1. rock-salt PbTe in Fm-3m, at 1 GPa: GFN1-xTB (tight binding) volume per atom 29.9 Å^3/atom; vs experimental value: PbTe (Fm-3m) at ambient pressure: volume = 33.61 Å³/atom (298 K, diffraction)
2. Mg4Tl3Ag in Im-3m: PBEsol DOS within ~0.4 eV of E_F 0.350 states/eV per atom, G_Hill 7.16 GPa, Young's modulus (Voigt–Reuss–Hill average) 20.42 GPa, highest Gamma-point phonon wavenumber of the calculated cell 213.9 cm⁻¹, mixing energy relative to MgTl and MgAg in the Pm-3m structure 46.38 meV atom⁻¹, Voigt-Reuss-Hill Poisson ratio ν_VRH 0.426
3. ordered PdGe0.5Si0.5 in Pmm2: PBEsol DOS within ~0.2 eV of E_F 0.243 states/eV per atom, Fermi velocity averaged over the Fermi surface 7.426 10⁵ m/s, G_Hill 46.58 GPa, Young's modulus (Voigt–Reuss–Hill average) 127.2 GPa, direction-averaged ω_p 5.431 eV, mean ρ_0 × λ over crystal directions 15.19 10⁻¹⁶ Ω m²
4. TiZr2N3 in I4/mmm: PBEsol volume per atom 11.1 Å^3/atom